Task: estimate the PET-OMat-S+D3(BJ) (machine-learned potential) result for ordered Hg0.5Zn0.5Te (space group P3m1, No. 156) (remark: without LO-TO splitting).
Answer: maximum zone-center phonon frequency (no LO-TO splitting) 174 1/cm

Q: What does DFT (PBEsol) give for ScInN2 (space group R-3m) (-2% biaxial strain in the (10-10) plane) (remark: without LO-TO splitting)?
A: The maximum zone-center phonon frequency (no LO-TO splitting) is 601 1/cm.

Task: estimate the MACE-MPA-0 (machine-learned potential) result for Ba2Si3 (space group Imm2) (remark: without LO-TO splitting).
Answer: maximum zone-center phonon frequency (no LO-TO splitting) 418 1/cm

Task: estimate the DFT (PBEsol) result for Ba2SnO4 (space group Pnma, No. 62) (remark: without LO-TO splitting).
Answer: maximum zone-center phonon frequency (no LO-TO splitting) 694 1/cm

Q: What does DFT (PBEsol) give for a two-dimensional (2D) nanosheet of Bi2Se3 (remark: without LO-TO splitting)?
A: The maximum zone-center phonon frequency (no LO-TO splitting) is 185 1/cm.

Q: What does DFT (LDA) give for hexagonal diamond Si (+1.5% biaxial strain in the (0001) plane) (remark: without LO-TO splitting)?
A: The maximum zone-center phonon frequency (no LO-TO splitting) is 508 1/cm.
Measurements on unstrained Si (4-layer polytype, P63/mmc) find a highest zone-centre phonon of 516 cm⁻¹ (powder, Raman at room temperature).

Task: estimate the SevenNet-0 (machine-learned potential) result for IrIn6Si2O8 (space group Fm-3m, No. 225) (remark: without LO-TO splitting).
Answer: maximum zone-center phonon frequency (no LO-TO splitting) 700 1/cm

Task: estimate the DFT (PBEsol) result for SrH2 (space group Pnma, No. 62) (on the lattice of BaH2) (remark: without LO-TO splitting).
Answer: maximum zone-center phonon frequency (no LO-TO splitting) 872 1/cm

Task: estimate the DFT (LDA) result for Fe2CoNi (space group P4/mmm) (remark: without LO-TO splitting).
Answer: maximum zone-center phonon frequency (no LO-TO splitting) 260 1/cm

Task: estimate the RPBE result for ordered AlP0.5Sb0.5 (space group R3m, No. 160) (remark: without LO-TO splitting).
Answer: maximum zone-center phonon frequency (no LO-TO splitting) 398 1/cm

Q: What does DFT (r2SCAN) give for a two-dimensional (2D) nanosheet of GeSb2SeTe3 (+4% biaxial strain in its plane) (remark: without LO-TO splitting)?
A: The maximum zone-center phonon frequency (no LO-TO splitting) is 168 1/cm.

Task: estimate the PET-OMat-S (machine-learned potential) result for HfTlAlAs2 (space group P-4m2, No. 115) (remark: without LO-TO splitting).
Answer: maximum zone-center phonon frequency (no LO-TO splitting) 272 1/cm

Q: What does DFT (r2SCAN) give for WRe (space group Cmmm, No. 65) (+2% biaxial strain in the (100) plane, other dimensions held) (remark: doubtful: differences from other cells or methods may come from unequal k-meshes, smearings or other settings; without LO-TO splitting)?
A: The maximum zone-center phonon frequency (no LO-TO splitting) is 173 1/cm.

Q: What does MACE-MPA-0 (machine-learned potential) give for Cu2ScGaO4 (space group P-3m1, No. 164) (remark: without LO-TO splitting)?
A: The maximum zone-center phonon frequency (no LO-TO splitting) is 680 1/cm.

Task: estimate the DFT (r2SCAN) result for antifluorite Ir2P (remark: without LO-TO splitting).
Answer: maximum zone-center phonon frequency (no LO-TO splitting) 325 1/cm

Task: estimate the DFT (PBE) result for rock-salt RbF (space group Fm-3m, No. 225) (-3% biaxial strain in the (110) plane, other dimensions held) (remark: without LO-TO splitting).
Answer: maximum zone-center phonon frequency (no LO-TO splitting) 170 1/cm
In the lab, unstrained RbF (Fm-3m) shows a highest zone-centre phonon of 156 cm⁻¹ (far-infrared reflection).

Task: estimate the DFT (PBE) result for B2NP (space group R3m) (+2% biaxial strain in the (0001) plane, other dimensions held) (remark: without LO-TO splitting).
Answer: maximum zone-center phonon frequency (no LO-TO splitting) 953 1/cm

Task: estimate the DFT (PBE) result for cubic BAs (space group F-43m, No. 216) (remark: without LO-TO splitting).
Answer: maximum zone-center phonon frequency (no LO-TO splitting) 680 1/cm
Measurements on BAs (F-43m) find a highest zone-centre phonon of 698 cm⁻¹ (zinc blende, single crystal, 294 K, Raman spectroscopy).

Task: estimate the DFT (PBEsol) result for Ga2AlAs3 (space group I-4m2, No. 119) (remark: without LO-TO splitting).
Answer: maximum zone-center phonon frequency (no LO-TO splitting) 373 1/cm

Task: estimate the MACE-MPA-0 (machine-learned potential) result for In3Ga3Sb2As4 (space group Pm) (remark: without LO-TO splitting).
Answer: maximum zone-center phonon frequency (no LO-TO splitting) 232 1/cm

Task: estimate the PET-MAD-S 1.6 (machine-learned potential) result for HfTiN2 (space group P-6m2) (remark: without LO-TO splitting).
Answer: maximum zone-center phonon frequency (no LO-TO splitting) 681 1/cm

Task: estimate the PET-OMat-S+D3(BJ) (machine-learned potential) result for TiRuIrAl (space group P4mm, No. 99) (at 3 GPa) (remark: without LO-TO splitting).
Answer: maximum zone-center phonon frequency (no LO-TO splitting) 425 1/cm

Task: estimate the DFT (PBEsol) result for hexagonal ReB2 (space group P63/mmc) (remark: without LO-TO splitting).
Answer: maximum zone-center phonon frequency (no LO-TO splitting) 797 1/cm

Q: What does PET-OMat-S (machine-learned potential) give for Cu2NiAl (space group F-43m, No. 216) (remark: without LO-TO splitting)?
A: The maximum zone-center phonon frequency (no LO-TO splitting) is 303 1/cm.